DD-RSH-CAM predicts that YAcRb2S4 (P2/m) has a theoretical band gap Eg of 4.29 eV. DFT-PBEsol gives PdRaO3 (P63mc) a theoretical band gap Eg of 1.49 eV. optB88-vdW gives Al6Cu2RhPt3 (I4mm) a theoretical band gap Eg of 0.00 eV. DD-r2SCANH gives α-nitrogen (Pa-3) (at 4.5 GPa) a theoretical band gap Eg of 12.75 eV. As measured, N2 (Pa-3) has an optical gap of 8.5 eV (film, 6 K, VUV absorption). PBE0 predicts that RbNaAu2SeS (Amm2) has a theoretical band gap Eg of 3.11 eV. r2SCAN0 predicts that BSi2As (I-42d) (at 1.5 GPa) has a theoretical band gap Eg of 1.37 eV. HISS predicts that ZnSrBaB2O6 (Cm) has a theoretical band gap Eg of 6.67 eV. optB88-vdW gives Ta4W (R-3m) (on the lattice of V4W) a theoretical band gap Eg of 0.00 eV.